Simulation summary

PET-MAD-S 1.6 (machine-learned potential) gives ordered Hf0.5Zr0.5O2 (I-4m2) (+0.75% (001) biaxial strain) a volume of 14 A^3/atom.

r2SCAN gives CdBe5S4Te2 (P3m1) a conduction-band effective mass of 0.50 m0.

MACE-MPA-0 (machine-learned potential) gives Sr2CaInO (P4/mmm) (remark: without LO-TO splitting) a highest Γ-point phonon frequency of 251 cm-1.

PBEsol predicts that Hg2SSe (I41/amd) (at 2 GPa) has a near-Fermi-level density of states (DOS, window half-width ≈ 0.2 eV) of 0.463 states/eV per atom.

rev-vdW-DF2 predicts that Ba2AgAuO4 (C2/m) (remark: without LO-TO splitting) has a highest Γ-point phonon frequency of 532 cm-1.

PET-OMAD-S (machine-learned potential) predicts that In2AlSbAs2 (Cm) has a formation enthalpy of -0.2 eV atom⁻¹.

PET-OMat-S (machine-learned potential) predicts that Zr3PtCu2Zn3 (P-62m) (remark: doubtful: it relaxed to a cell whose proportions differ from the given one's by over 8%) has a bulk modulus B0 of 127 GPa.

optB88-vdW gives CaAg2Ge2 (I4/mmm) a near-Fermi-level density of states (DOS, window half-width ≈ 0.2 eV) of 0.295 states/eV per atom.

PBEsol predicts that VCr2Rh9 (P-3m1) has a lowest optical-branch frequency at the BZ center (negative for an imaginary mode) of 110.4 cm-1.

PET-OMAD-S (machine-learned potential) predicts that GaAl3AsSb3 (R3m) (remark: without LO-TO splitting) has a highest Γ-point phonon frequency of 345 cm-1.

SCAN gives Sc6Al2BO (Fm-3m) a volume of 18 A^3/atom.

B3LYP+SOC gives BaAl2O4 (P6_322) a computed Eg of 5.9 eV. In the lab, BaAl2O4 (P63) shows an optical gap of 6.5 eV (roughly, at 10 K, by ultraviolet excitation spectroscopy, on a powder).

rev-vdW-DF2 gives Ti6AuPd (Pm-3) a volume of 16 A^3/atom.

PBEsol gives Ti2ZrN3 (I4/mmm) a stiffness matrix element C33 of 567.2 GPa, a stiffness matrix element C44 of 143.1 GPa, a Poisson's ratio νH in the Hill approximation of 0.237, a polycrystalline longitudinal elastic wave velocity vl of 9.095 km/s, a vt (polycrystal) of 5.339 km/s and a θD from elastic constants of 810.3 K.

PBEsol predicts that Na4CsI5 (Immm) has a harmonic average of the effective mass of holes over crystal directions of 1.020 m0.

r2SCAN predicts that BTaO4 (F-43m) has a crystal density of 3.876 g/cm^3, an average nearest-neighbor distance ⟨dNN⟩ of 1.520 angstrom, a unit-cell edge length a of 7.596 angstrom and a ⟨dNN⟩ (Ta site, 4-fold coordination) of 1.831 angstrom. In experiments on BTaO4 (behierite, I41/amd), the density is 7.86 g/cm³.

PET-OMat-S (machine-learned potential) gives B6C (R-3m) a lowest optical-branch frequency at the BZ center (negative for an imaginary mode) of 425.4 cm-1.

r2SCAN gives Ga5BAs6 (Pmm2) a lowest optical-branch frequency at the BZ center (negative for an imaginary mode) of 62.41 cm-1, a mean phonon thermal conductivity κph at a temperature of 300 K of 25.01 W/(m K) and an average lattice thermal conductivity of the isotopically pure crystal at room temperature of 25.49 W/(m K).

r2SCAN predicts that Ag2SiO3 (P2_1/c) has a vt (polycrystal) of 1.582 km/s and a θD from elastic constants of 220.1 K.

HISS gives ordered Ta0.5Nb0.5W (Fm-3m) a lowest optical-branch frequency at the BZ center (negative for an imaginary mode) of 160.3 cm-1.

r2SCAN+SOC gives Ba4CuAu3 (P-6m2) a formation enthalpy of -0.5 eV atom⁻¹.

PBEsol gives WPd3 (I4/mmm) (under 10 GPa) a computed Eg of 0.0 eV.

PBEsol predicts that K2YO6I (Fm-3m) has an ε(0) of 13.

PBEsol gives SrPt3Tl2 (P6/mmm) a volume of 21 A^3/atom.

HISS gives Cu2ZnSnSe4 (I-42m) (-2.4% uniaxial strain along [110], other dimensions held) a computed Eg of 1.2 eV. Experiment gives unstrained Cu2ZnSnSe4 (kesterite, I-4) a band gap of 1.0 eV (approximate value).

MACE-MPA-0 (machine-learned potential) predicts that LaY2LuO6 (P3m1) has a stiffness matrix element C11 of 208.6 GPa, a stiffness matrix element C12 of 142.0 GPa, a stiffness matrix element C13 of 94.78 GPa, a stiffness matrix element C33 of 161.0 GPa and a stiffness matrix element C44 of 73.16 GPa.

PET-MAD-S 1.6 (machine-learned potential) gives ordered In0.5Al0.5Sb (Pmm2) a volume of 32 A^3/atom.

TASK gives In2BiSbS6 (Pmn2_1) (ε_biax = +1.5% in the (100) plane, all other strains zero) a computed Eg of 2.5 eV.

HSE06 predicts that LaPdAs (Pnma) (cell parameters taken from YPdAs) has a computed Eg of 0.0 eV.

PBEsol gives Zn2Si (Fm-3m) a volume of 16 A^3/atom.

r2SCAN predicts that InHOSe (P2_1/m) (remark: without LO-TO splitting) has a highest Γ-point phonon frequency of 3526 cm-1.

MS2 gives ordered TaSi0.5Ge1.5 (P3m1) (remark: doubtful: it includes the strain energy of another functional's geometry) a formation enthalpy of 0.8 eV atom⁻¹.